Computed values

HISS predicts that Ga₄PtIr₃ in P4/mmm, #123 has a theoretical band gap of 0.00 eV.
DFT (r2SCAN) predicts that GaMg₂SbN₄ in Pmc2₁, #26 has a theoretical band gap of 1.28 eV.
hybrid DFT (HSE06) gives VB3 in C2/m a theoretical band gap of 0.00 eV.
HSE06+D3(BJ) predicts that HfZr3Sn2S4Se8 in Cm has a theoretical band gap of 1.01 eV.
hybrid DFT (HSE06) gives the (100) surface of K2CdSbH in P21/m (14.1 Å film) a theoretical band gap of 1.26 eV.
DFT-LDA gives Cd₂MgO₃ in Cmc2₁, #36 a theoretical band gap of 0.69 eV.
DFT (PBEsol) predicts that magnesium selenide in P3₁21, #152 has a theoretical band gap of 1.76 eV. In experiments on MgSe (zinc blende, F-43m), the band gap is 4.05 eV (300 K).
r2SCAN+rVV10 predicts that AlScRb₂F₄Cl₄ in I4/mmm, #139 has a theoretical band gap of 4.87 eV.
DFT (PBEsol) predicts that MgPdAu6 in I4/mmm has a theoretical band gap of 0.00 eV.
r2SCAN+D3(BJ)-ATM gives Cu₂MgSe₂ in R3̄m, #166 a theoretical band gap of 0.83 eV.
HSEsol gives the (100) surface plane of AlAgRuTi in I4̄m2, #119 (7.5 Å thick film) a theoretical band gap of 0.00 eV.
MS-PBEl gives the (101̄0) surface plane of Ni₂Fe in P6̄2m, #189 (17.6 Å thick film) a theoretical band gap of 0.00 eV.
r2SCAN+SOC gives Ga₈Pd₆Mg in R3̄, #148 a theoretical band gap of 0.00 eV.
hybrid DFT (HSE06) predicts that the (100) surface plane of MoFr₂OCl₅ in I4mm, #107 (14.5 Å thick film) has a theoretical band gap of 2.61 eV.
DFT (r2SCAN) predicts that CuCdTi₄ in Pmmn, #59 has a theoretical band gap of 0.00 eV.
hybrid DFT (HSE06) predicts that Sn₄In₃AlBa₄H₄ in P3m1, #156 has a theoretical band gap of 0.90 eV.
DFT (PBEsol) predicts that the (112̄0) surface plane of ordered Mg₀.₄Cd₀.₆S in R3̄m, #166 (3.8 Å thick film) has a theoretical band gap of 1.40 eV.
DFT (PBEsol) predicts that CuAgBa₂ in R3m, #160 has a theoretical band gap of 0.00 eV.
hybrid DFT (HSE06) predicts that Al₂MoCr₃V₆ in I4mm, #107 has a theoretical band gap of 0.00 eV.
DFT (PBEsol) predicts that a thin film exposing the (110) face of ZnPd₂Sc₃ (around 9 angstroms thick, outermost palladium swapped out for gold) has a theoretical band gap of 0.00 eV.
HISS gives AgZnRh₄Sc₂B in I4mm, #107 a theoretical band gap of 0.00 eV.
hybrid DFT (HSE06) predicts that the (112̄0) surface plane of AlRu₄Ta₂Ti in R3̄m, #166 (6.5 Å thick film) has a theoretical band gap of 0.00 eV.
hybrid DFT (HSE06) gives the (101̄1) surface plane of AlGa₂La₄ in R3̄m, #166 (4.4 Å thick film) a theoretical band gap of 0.00 eV.
hybrid DFT (HSE06) predicts that Sn₄Pd in P4/nbm, #125 has a theoretical band gap of 0.00 eV.
RS-DDH predicts that Al₄ScAs₃Se₃ in Pmm2, #25 has a theoretical band gap of 1.73 eV.
r2SCAN+SOC gives the (10-10) surface of Ta2RuAl3 in P63/mmc (8.8 Å film) a theoretical band gap of 0.00 eV.
DFT-LDA predicts that GaAlSbAs in P1 (remark: doubtful: the gap is so narrow that the bands may be crossed or inverted) has a theoretical band gap of 0.09 eV.
hybrid DFT (HSE06) gives the (010) surface of Ge5Si in P21/m (8.0 Å film, hydrogen-capped) a theoretical band gap of 1.79 eV.
r2SCAN+rVV10 predicts that the (112̄0) surface plane of ZnPtSr in P6̄m2, #187 (4.3 Å thick film) has a theoretical band gap of 0.00 eV.
DFT (PBEsol) gives palladium(II) selenite in C2/m, #12 a theoretical band gap of 0.65 eV. In experiments on PdSeO3 (P21/m), the optical gap is 2.71 eV (nanostructure, 2 layers, UV-vis absorption).
rMS-RPBEl gives Ti2Pt2Pd in P4/mbm a theoretical band gap of 0.00 eV.
DFT (r2SCAN) predicts that a thin film exposing the (110) face of Cr₂Mg₂O₇ (slab thickness of about 15 Å, indexed in the ordered cell, O atoms nearest the surface replaced with S) has a theoretical band gap of 0.26 eV.